Simulation summary

Within PBEsol, the (100) surface of Hf4N3 (I4/mmm) (6.8 Å film) is found to have a work function of 2.4 eV. Within PBE+D3(BJ), a sheet of CuSbPCl (P3m1) (2 layers) (remark: doubtful) is found to have a work function of 6.3 eV. The (110) facet of CrFeCoSi (F-43m, #216) (6.0 Å thick) was studied in PBE (remark: doubtful), where its work function equals 4.7 eV. The (010) surface of Ti2Ni2GeSi (P21/m) (5.5 Å film) was studied in r2SCAN, where its work function equals 4.6 eV. Within PBE, the (111) facet of CaF2-type platinum dialuminide (13.6 Å thick) is found to have a work function of 4.2 eV. Within LDA, the (110) facet of B2 nickel monoaluminide (Pm-3m, #221) (6.1 Å thick) is found to have a work function of 4.8 eV. In the lab, it shows a work function of 4.81 eV (CsCl structure (B2), (110) face, photoemission low-energy cutoff). Within r2SCAN, the (110) facet of CoNiGeSi (Pmm2, #25) (8.9 Å thick) is found to have a work function of 4.8 eV. Within PBE, neutral antimony on the selenium site (SbSe) (site 2 of 2) in a sheet of BiSb₃Te₄Se₂ (supercell size: 20 atoms) (remark: doubtful) is found to have a work function of 5.0 eV.